First-principles data

crystal  symmetry  method  calculated electronic band gap [eV]  experimental value
Cs2ScInF6  Fm-3m, no. 225  HSE06  4.94  -
K2Ni3S4  Fddd, no. 70  r2SCAN  0.97  -
La2Si6O15  P63/m, no. 176  r2SCAN  5.70  -
α-lead difluoride  -  HSE06  5.48  PbF2 (CaF2 type, Fm-3m): band gap = 5.0 eV (approximate)
oxonium nitrate  R3, no. 146  HSE06  5.65  -
scheelite yttrium(III) phosphate  -  HSE06  7.31  YPO4 (I41/amd): optical gap = 8.55 eV (powder, 7 K, exciton peak in VUV luminescence excitation spectrum)
Rb2SBr6  Fm-3m, no. 225  r2SCAN+rVV10  1.47  -
K3NaNi2Se4  Pmm2  r2SCAN+rVV10  0.56  -
Lu3BC3  P4/mmm, no. 123  HSE06  0.00  -
Ba2B3S6F  P-6, no. 174  HSE06  3.83  -
CaSnF6  R-3, no. 148  G0W0 with spin-orbit coupling  10.66  -
RbAlCl4  I41/a  r2SCAN+rVV10  6.03  -